DFT results

r2SCAN predicts that TiSi$_{2}$O$_{6}$ (C2, #5) (+0.5% biaxial strain in the (100) plane) (remark: doubtful) has an effective mass of electrons of 5.93 m₀.

MACE-MPA-0 (machine-learned potential) predicts that ordered K$_{0.5}$NaLi$_{0.5}$O (I4mm, #107) (remark: without LO-TO splitting) has a maximum zone-center phonon frequency (no LO-TO splitting) of 839 1/cm.

PBE predicts that KScBr4 (Cmmm) (+1.5% shear strain between [001] and [100]) (remark: doubtful) has an effective mass of electrons of 1.83 m₀.

r2SCAN gives novgorodovaite (CaCH$_{2}$O$_{3}$Cl) (-1% biaxial strain in the (001) plane) a strain energy per atom of 1.349 meV/atom and an average in-plane normal stress (+ tensile, − compressive) of -1.555 GPa.

LDA predicts that PtNi2 (Cmmm) has a N(E) within ~0.4 eV of E$_{F}$ of 1.594 states/eV per atom, a spin polarisation of the electronic states near the Fermi level of -32.70 %, a max. atomic spin moment m$_{s}$ of 0.568 μB and an energy relative to the I4/mmm ordering of -38.91 meV/atom.

PBEsol gives W2IrCo5 (Amm2) a volumetric mass density of 15.01 g/cm³, a ⟨d$_{NN}$⟩ of 2.499 Å, a lattice constant a of 4.112 Å, a lattice constant b of 5.185 Å, a c-axis length of 8.870 Å and an average of the 12 shortest interatomic distances from the W site of 2.567 Å.

PBE predicts that Cs$_{2}$RbI$_{3}$ (I4/mmm, #139) (+1.5% uniaxial strain along [001]) (remark: without LO-TO splitting) has a maximum zone-center phonon frequency (no LO-TO splitting) of 62 1/cm.

PBEsol gives ordered Sn$_{0.5}$Si$_{0.5}$O$_{2}$ (P321, #150) (remark: doubtful) a lattice constant a of 5.314 Å.

PET-OMat-S (machine-learned potential) gives KMgSb (P4/nmm, #129) (remark: without LO-TO splitting) a maximum zone-center phonon frequency (no LO-TO splitting) of 257 1/cm.

PBEsol predicts that SnWO$_{5}$ (Pm, #6) (-1% biaxial strain in the (001) plane) (remark: doubtful) has a harmonic mean of the directional hole effective masses of 2.086 m₀.

GW (G0W0 from PBE) predicts that ordered PbGe$_{0.5}$Si$_{0.5}$O$_{4}$ (C2/m, #12) (remark: doubtful: the step to a band edge, which was taken from another method's bands, may not hold here) has a calculated minimum direct band gap of 0.582 eV.

PBEsol predicts that HfZr2GeO8 (I-4) (+1% biaxial strain in the (001) plane) has a calculated energy gap of 4.13 eV.

PBEsol predicts that antifluorite lithium telluride (Fm$\bar{3}$m, #225) (-1.5% uniaxial strain along [001]) has a softest optical mode frequency at q = 0 (negative if unstable) of 260.4 1/cm, a one-third of the trace of the high-frequency dielectric tensor of 5.125, a polarization-averaged long-wavelength refractive index of 2.264 and a double refraction (n$_{e}$ − n$_{o}$) of -0.009.

PBEsol gives CsBaBr$_{3}$ (Pnma, #62) a transverse sound velocity v$_{t}$ of the polycrystalline aggregate of 1.214 km/s and a Debye temperature from elastic wave velocities of 118.3 K.

rev-vdW-DF2 gives h-BN (P63/mmc) (+3% biaxial strain in the (0001) plane, other dimensions held) an effective mass of electrons of 0.51 m₀.

PBE predicts that SiO2 (Ima2) (+1.6% biaxial strain in the (001) plane) has an effective mass of electrons of 1.02 m₀. In the lab, SiO2 (amorphous) shows an electron mass of 0.5 m_e (film, tunnelling effective mass, thermally grown thin oxide, Fowler-Nordheim tunnelling).

SevenNet-0 (machine-learned potential) gives a sheet of WS2 (+2% biaxial strain in its plane) a softest optical mode frequency at q = 0 (negative if unstable) of 208.1 1/cm.

PET-OMAD-S (machine-learned potential) gives Cu$_{2}$TlInSe$_{4}$ (I$\bar{4}$, #82) (-2.4% uniaxial strain along [001]) a cell volume per atom of 24.5 Å3/atom.

PBE predicts that vanadium dioxide(R) has a lattice constant a of 4.589 Å, a c-axis length of 2.843 Å, a volumetric mass density of 4.600 g/cm³ and a ⟨d$_{NN}$⟩ of 1.925 Å. When it is measured, a = 4.555, c = 2.851 Å (rutile, metallic phase, above 340 K) and the density is 4.65 g/cm³ (tetragonal, theoretical density).

PBE predicts that Ti2Ga (P63/mmc) has a cell volume per atom of 16.2 Å3/atom. Measurements on it find a volume of 16.15 Å³/atom (diffraction).

LDA gives ordered Mg$_{0.75}$Zn$_{0.25}$F$_{2}$ (Pmmm, #47) a polycrystalline shear modulus in the Voigt-Reuss-Hill approximation of 46.41 GPa and an E$_{Hill}$ of 122.3 GPa.

SCAN gives B2 RuTi a N(E) within ~0.2 eV of E$_{F}$ of 0.225 states/eV per atom and a ⟨v$_{F}$⟩ of 6.710 10⁵ m/s.

MACE-MPA-0 (machine-learned potential) gives MgCd$_{2}$O$_{3}$ (P$\bar{3}$m1, #164) a softest optical mode frequency at q = 0 (negative if unstable) of 88.63 1/cm.

LDA predicts that dyscrasite (Ag$_{3}$Sb) (Pmm2, #25) (-0.8% uniaxial strain along [100]) has a N(E) within ~0.2 eV of E$_{F}$ of 0.266 states/eV per atom, a ⟨v$_{F}$⟩ of 9.530 10⁵ m/s, a strain energy per atom of 0.427 meV/atom and an applied uniaxial stress (σ > 0 for tension) of -0.864 GPa.